formula  symmetry  case  lab value  theory  result
CuAl2-type dichromium boride  -  -  a = 5.18, c = 4.316 Å (CuAl2 type), density 6.53 g/cm³ (tetragonal)  DFT-r2SCAN  a-axis length 5.109 Å; unit-cell parameter c 4.245 Å; ρ_calc 6.883 g/cm^3; mean nearest-neighbour (NN) spacing 2.161 Å; minimum first-shell distance around B 2.122 Å; longest B bond length in the first coordination shell 2.181 Å
Sc2SeTe2  No. 166  +1.6% (0001) biaxial strain  -  r²SCAN+rVV10  a-axis length 4.059 Å; unit-cell parameter c 29.53 Å; ρ_calc 5.013 g/cm^3; mean nearest-neighbour (NN) spacing 2.840 Å; minimum first-shell distance around Sc 2.828 Å; longest Sc bond length in the first coordination shell 2.888 Å
ordered Ta2.75Nb0.25Cr  No. 221  uniaxial strain ε = -1% along [111]  -  DFT-r2SCAN  a-axis length 6.396 Å; ρ_calc 14.55 g/cm^3; mean nearest-neighbour (NN) spacing 2.739 Å; minimum first-shell distance around Nb 2.739 Å; longest Nb bond length in the first coordination shell 2.769 Å; average strain perpendicular to the loading direction 0.443 %
Y2CuGe6  No. 38  uniaxial strain ε = -1% along [010]  Y2CuGe6 (Amm2): a = 4.107, b = 3.995, c = 20.937 Å (polycrystal, powder X-ray diffraction, on the paper's own axes)  DFT-r2SCAN  a-axis length 4.102 Å; unit-cell edge length b 3.964 Å; unit-cell parameter c 21.38 Å; ρ_calc 6.471 g/cm^3; mean nearest-neighbour (NN) spacing 2.541 Å; minimum first-shell distance around Ge 2.312 Å